First-principles data

| crystal | symmetry | system | functional | remark | result | observed |
|---|---|---|---|---|---|---|
| BaB2F8 | #12 | - | r2SCAN+rVV10 | - | E_f -3.54 eV atom⁻¹ | - |
| FeNaF3 | #148 | - | DFT-r2SCAN | - | atomic volume 12.7 A^3/atom | FeNaF3 (Cmcm): volume 11.95 Å³/atom (300 K, diffraction) |
| Al2BeS4 | #31 | - | DFT-r2SCAN | - | crystallographic density Dx 2.33 g cm⁻³; energy above the lowest-energy combination of other phases -9 meV per atom; crystal binding energy relative to isolated atoms 4.50 eV atom⁻¹ | - |
| Li8Sb2O7 | #8 | - | DFT-r2SCAN | - | crystallographic density Dx 3.45 g cm⁻³; energy above the lowest-energy combination of other phases 71 meV per atom; crystal binding energy relative to isolated atoms 4.07 eV atom⁻¹ | - |
| CuBr | #194 | - | DFT-r2SCAN | - | shear modulus 14 GPa; E-modulus 36 GPa | - |
| AgCsSe | #87 | - | DFT-HSE06 | - | E_f -0.80 eV atom⁻¹ | - |
| Cu3RbBr4 | #3 | - | r2SCAN+rVV10 | - | E_f -0.73 eV atom⁻¹ | - |
| BeLiF3 | #20 | - | DFT-PBE | - | net magnetization 0.00 Bohr magnetons per atom | - |
| H5As3O10 | #1 | - | DFT-r2SCAN | - | calculated band gap Eg 3.61 eV | - |
| PtRb2I6 | #225 | - | DFT-HSE06 | - | calculated band gap Eg 1.18 eV | optical gap 1.33 eV (powder) |
| L10 FeNi | P4/mmm | - | PBE with spin-orbit coupling in second variation | - | orbital moment at the site with the largest magnetic moment (PBE) 0.054 μ_B | - |
| MgGeAsP | #24 | - | DFT-r2SCAN | - | net magnetization 0.00 Bohr magnetons per atom | - |
| Co2YB2 | #15 | - | DFT-PBE | - | crystallographic density Dx 6.38 g cm⁻³; energy above the lowest-energy combination of other phases 50 meV per atom; crystal binding energy relative to isolated atoms 5.87 eV atom⁻¹; density of states at the Fermi energy 0.61 per eV per atom | - |
| Mo2MgS4 | #2 | - | DFT-r2SCAN | - | crystallographic density Dx 4.69 g cm⁻³; energy above the lowest-energy combination of other phases 34 meV per atom; crystal binding energy relative to isolated atoms 4.61 eV atom⁻¹ | - |
| Ba2NH | #166 | gap: HSE06, wavelength: 589, thickness: 500 | r2SCAN+rVV10 | - | calculated Kane energy EP of the lowest direct interband transition 0.04 eV | - |
| AgK2P | #63 | - | r2SCAN+rVV10 | - | crystallographic density Dx 3.29 g cm⁻³; energy above the lowest-energy combination of other phases -45 meV per atom; crystal binding energy relative to isolated atoms 2.58 eV atom⁻¹ | - |
| Ga2Hf3 | #127 | - | DFT-PBE | - | E_f -0.44 eV atom⁻¹ | - |
| PdBa2Te2 | #72 | - | DFT-PBE | - | atomic volume 36.0 A^3/atom | - |
| AgSbTe | #62 | - | r2SCAN+rVV10 | - | crystallographic density Dx 6.07 g cm⁻³; energy above the lowest-energy combination of other phases 64 meV per atom; crystal binding energy relative to isolated atoms 2.84 eV atom⁻¹; density of states at the Fermi energy 0.08 per eV per atom | - |
| Sr3TiIrO7 | I4mm | - | DFT-r2SCAN | the magnetic order is undecided | maximum on-site magnetic moment 0.46 μ_B; μ0M 0.07 T; absolute spin polarisation at the Fermi level 76 %; energy change from FM to the most stable non-FM ordering 0.0 meV per magnetic atom | - |
| RuCo2O4 | #74 | - | DFT-r2SCAN | the magnetic order is undecided | net magnetization 0.00 Bohr magnetons per atom | - |
| VSCl | #109 | - | DFT-r2SCAN | - | atomic volume 20.1 A^3/atom | - |
| Bi2HoO4Br | #123 | - | DFT-PBE | 4f moments left out | net magnetization 0.00 Bohr magnetons per atom | - |
| VSe2I2 | C2/m | - | r2SCAN+rVV10 | - | current spin polarization along the optimal direction 0.0 %; maximum altermagnetic spin splitting 0.00 eV; mean altermagnetic band splitting 0.000 eV | - |
| NaPS3 | #20 | - | DFT-HSE06 | - | calculated minimum direct band gap 3.99 eV | - |
| Al4YbLa | #216 | - | DFT-r2SCAN | - | E_f -0.50 eV atom⁻¹ | - |
| MoCa2O4 | #12 | - | r2SCAN+U | - | maximum on-site magnetic moment 1.13 μ_B; μ0M 0.00 T; energy change from FM to the most stable non-FM ordering -1 meV per magnetic atom | - |
| CsAs3F10 | Cm | compare: mixture | DFT-PBEsol | - | volume calculated with the PBEsol functional 20.45 A^3/atom; PBEsol formation energy -2.247 eV atom⁻¹ | - |
| GdNaRb2F6 | #87 | - | DFT-r2SCAN | - | E_f -3.53 eV atom⁻¹ | - |
| Ni3Sc3SiAs2 | #189 | - | the RPA on formation and cohesion (on PBEsol's orbitals) | from grey As | E_f (RPA) -1.00 eV atom⁻¹ | - |
| Ir3Gd | #194 | - | DFT-r2SCAN | - | E_f -0.61 eV atom⁻¹ | - |
| CdLiKS2 | #10 | - | r2SCAN+rVV10 | - | E_f -1.24 eV atom⁻¹ | - |